Simulation summary

According to BEEF-vdW, cobalt digermanide in No. 64 has a density of states within about 0.4 eV of the Fermi energy of 0.455 states/eV per atom.
According to DFT (r2SCAN), InAuAs<sub>2</sub> in No. 12 has a density of states within about 0.2 eV of the Fermi energy of 0.226 states/eV per atom and a ⟨v<sub>F</sub>⟩ of 9.135 10⁵ m/s.
According to DFT (r2SCAN), PtTi in No. 198 has a V/N of 16.1 A^3/atom. In experiments on PtTi (Pm-3m), the volume is 16.26 Å³/atom (diffraction).
At the hybrid DFT (HSE06) level, CaY<sub>2</sub>ZrO<sub>6</sub> in No. 146 (+6.75% shear, axes [0001] and [11-20]) shows an average nearest-neighbor distance of 2.141 Å, a d<sub>min</sub>(Ca–first shell) of 2.251 Å and a longest Ca–X distance (X = first-shell neighbor) of 2.581 Å.
At the DFT-PBEsol level, BaHgAsF in No. 129 shows a C44 of 10.37 GPa, a VRH Poisson's ratio of 0.350, a longitudinal wave speed c<sub>L</sub> in a polycrystal of 3.040 km s⁻¹, a v<sub>t</sub> (polycrystal) of 1.461 km s⁻¹ and a θ<sub>D</sub>^el of 173.2 K.
According to DFT (LDA), SnReSe4 in C2/m has a density of states within about 0.2 eV of the Fermi energy of 0.812 states/eV per atom, a spin polarisation near the Fermi level of 24.11 % and a largest local spin magnetic moment μ<sub>spin</sub> of 0.738 Bohr magnetons.
According to DFT (r2SCAN), CsNaZnS<sub>2</sub> in No. 15 (+1.5% [100] uniaxial strain) has a CBM effective mass of 0.28 m0.
At the MACE-MPA-0 (machine-learned potential) level, TlAlW<sub>2</sub>O<sub>8</sub> in No. 164 shows a V/N of 17.5 A^3/atom.
At the vdW-DF-C09 level, RePt<sub>3</sub>S<sub>8</sub> in No. 12 (remark: doubtful: it includes the strain energy of another functional's geometry) shows an E<sub>f</sub> of -0.44 eV per atom.
According to rev-vdW-DF2, HfPt3S4Se4 in P3m1 (at 1 GPa) has a density of states within about 0.4 eV of the Fermi energy of 0.222 states/eV per atom.
According to RS-DDH, CCl4 in C2/c (at 8 GPa) has a calculated minimum vertical band gap of 6.893 eV.
At the DFT (r2SCAN) level, Al4CO4 in Cmc21 (+1% uniaxial strain along [001]) shows an a-axis lattice constant of 5.723 Å, a b lattice parameter of 8.501 Å, a unit-cell parameter c of 9.181 Å, a mass density of 2.735 g cm⁻³, an average nearest-neighbor distance of 1.800 Å and a d<sub>min</sub>(C–first shell) of 1.900 Å. When Al4CO4 (Cmc21) is measured, a = 5.76, b = 8.537, c = 9.121 Å (diffraction, on the paper's own axes).
According to DFT (LDA), NbIrGa<sub>5</sub> in No. 123 (15 GPa) has a density of states within about 0.2 eV of the Fermi energy of 0.427 states/eV per atom.
At the DFT-PBEsol level, Ta<sub>3</sub>VNi<sub>2</sub> in No. 42 (remark: without LO-TO splitting) shows a highest optical phonon frequency at Γ of 362 1/cm.
According to SG4, ordered TiNiSi<sub>0.5</sub>Ge<sub>0.5</sub> in No. 11 (remark: doubtful: the average over energy may be far from the value at the Fermi level itself, and can even change the other way) has a density of states within about 0.4 eV of the Fermi energy of 0.549 states/eV per atom.
According to DFT (r2SCAN), In<sub>5</sub>GaP<sub>4</sub>Sb<sub>2</sub> in No. 6 has an E<sub>f</sub> of -0.30 eV per atom.
At the GLLB-SC level, Al<sub>2</sub>SSe<sub>2</sub> in No. 9 (-1% [001] uniaxial strain) shows a calculated E<sub>g</sub> of 4.81 eV.
According to DFT (r2SCAN), ordered Ti<sub>0.5</sub>Zr<sub>0.5</sub>O<sub>2</sub> in No. 12 (+1.5% [001] uniaxial strain) has a longest Ti–X distance (X = first-shell neighbor) of 2.189 Å and a mean transverse strain ε<sub>trans</sub> of -0.496 %.
According to AM05, Fe<sub>3</sub>CoPtNi<sub>7</sub> in No. 47 (remark: doubtful: it includes the strain energy of another functional's geometry) has an E<sub>f</sub> of -0.08 eV per atom.
According to DFT (r2SCAN), ordered Cd<sub>2</sub>SnS<sub>1.5</sub>Se<sub>1.5</sub> in No. 8 has a θ<sub>D</sub>^el of 251.9 K.
At the PBEsol+DMFT level, Cs<sub>2</sub>NaMnH<sub>6</sub> in No. 164 ((0001) biaxial strain, ε = -3%) shows a maximum long-time d-shell magnetic moment in the paramagnetic phase of 2.246 Bohr magnetons and a max. d-shell μ<sub>inst</sub> of 2.525 Bohr magnetons.
At the DFT-PBEsol level, hcp magnesium in No. 194 (remark: without LO-TO splitting) shows a highest optical phonon frequency at Γ of 253 1/cm. Measurements on it find a highest zone-centre phonon of 7.23 THz, or 241 cm⁻¹ (hcp, 290 K, Γ3+ mode, from force-constant fit to measured phonon data).
According to DFT (LDA), Mg<sub>4</sub>AuCu<sub>2</sub>Ga in No. 166 has a density of states within about 0.2 eV of the Fermi energy of 0.279 states/eV per atom.
At the DFT (LDA) level, K4Cu2AsSb in Amm2 (-3% uniaxial strain along [100]) shows a CBM effective mass of 0.24 m0.
At the DFT (r2SCAN) level, Ti<sub>3</sub>Co<sub>3</sub>IrAl in No. 20 shows a density of states within about 0.4 eV of the Fermi energy of 0.425 states/eV per atom, a spin polarisation near the Fermi level of 83.04 % and a largest local spin magnetic moment μ<sub>spin</sub> of 1.382 Bohr magnetons.
According to DFT-PBEsol, Ag<sub>7</sub>In in No. 225 has a calculated E<sub>g</sub> of 0.00 eV.
According to BLYP, Co<sub>5</sub>Ga<sub>3</sub> in No. 65 has a net spin moment of 0.55 μB/atom.
At the DFT-PBEsol level, Zn<sub>2</sub>Sb<sub>2</sub>O<sub>7</sub> in No. 12 (-1.2% [001] uniaxial strain) shows a harmonic average of the effective mass of holes over crystal directions of 2.578 m0, a ΔE vs. the undeformed cell of 0.276 meV/atom and a uniaxial stress (+ tensile, − compressive) of -0.384 GPa.
According to PET-MAD-S 1.6 (machine-learned potential), In<sub>2</sub>Al<sub>5</sub>As<sub>6</sub>Sb in No. 160 (+1.5% [1-100] uniaxial strain) has a ΔE vs. the undeformed cell of 1.494 meV/atom and a uniaxial stress (+ tensile, − compressive) of 1.274 GPa.
At the N12 level, Mn2MoN in P-6m2 shows a net spin moment of 0.12 μB/atom.
According to DFT (r2SCAN), TaWNiAl in No. 216 has an E<sub>f</sub> of -0.02 eV per atom.
At the BEEF-vdW level, Hg<sub>5</sub>Be<sub>2</sub>Te<sub>7</sub> in No. 166 (remark: doubtful) shows a density of states within about 0.4 eV of the Fermi energy of 0.495 states/eV per atom.